## Ba2AlNbO6 (space group Fm-3m)
r²SCAN results
volume: 12.7 A^3/atom

## Ag2FeSnS4 (space group Fmm2), +1% biaxial strain in the (001) plane
SevenNet-0 (machine-learned potential) results
volume: 23.3 A^3/atom
experiment: unstrained Ag2FeSnS4 (I-42m): volume 22.57 Å³/atom (diffraction)

## CH3F (space group P21/c), at 2 GPa
r2SCAN+D3(BJ) results
remark: doubtful: the cells may differ in a second way, such as a distortion that only some of them made, so their differences needn't come from the stated change
volume: 7.4 A^3/atom

## Mg4IrNiIn2 (space group P-6m2)
vdW-DF3-opt1 results
volume: 18.6 A^3/atom

## PdPt2Al (space group P4/mmm)
r²SCAN results
volume: 14.7 A^3/atom

## Nb2WMo4 (space group Fmm2), +2.4% [010] uniaxial strain
r²SCAN results
volume: 16.4 A^3/atom

## Zr2SeS (space group P-3m1)
MACE-MPA-0 (machine-learned potential) results
volume: 18.9 A^3/atom

## TaMnPd2 (space group I4/mmm)
GGA-PBEsol results
remark: not the ground state
volume: 14.5 A^3/atom

## Mg2Pd5Ag3Au2 (space group Cm), at 7.5 GPa
PET-OMat-S (machine-learned potential) results
volume: 15.6 A^3/atom

## Ir3Si (space group I4/mcm), (001) plane strained biaxially by +1.5%
MS1 results
volume: 13.7 A^3/atom

## V5WFe4 (space group P4/mmm)
GGA-PBEsol results
volume: 12.0 A^3/atom

## Al5GaAs5Se (space group P1)
PET-OMat-S (machine-learned potential) results
volume: 19.0 A^3/atom